* 3R-MoS2: PBE+D3(BJ) Hill shear modulus 46.23 GPa, Hill-averaged Young's modulus 111.4 GPa, C11 234.0 GPa, C12 57.23 GPa, C13 15.50 GPa; vs expt.: MoS2 (phase not stated): Young's modulus 270 GPa (ultrathin 2D layer)
* InGaO3 [Cm], uniaxial strain ∥ [010]: +2%: r2SCAN meta-GGA average electron effective mass 0.21 m₀
* HfO2 [Pca2_1], under biaxial strain of +0.75% in the (001) plane: DFT (PBE) atomic volume 11.4 A^3/atom; vs expt.: unstrained HfO2 (P21/c): volume 11.53 Å³/atom (diffraction)
* Ta2O5 [Cmmm], uniaxial strain ∥ [010]: +0.8%: SevenNet-l3i5 (machine-learned potential) atomic volume 14.2 A^3/atom; vs expt.: unstrained Ta2O5 (Pmmm): volume 12.73 Å³/atom (diffraction)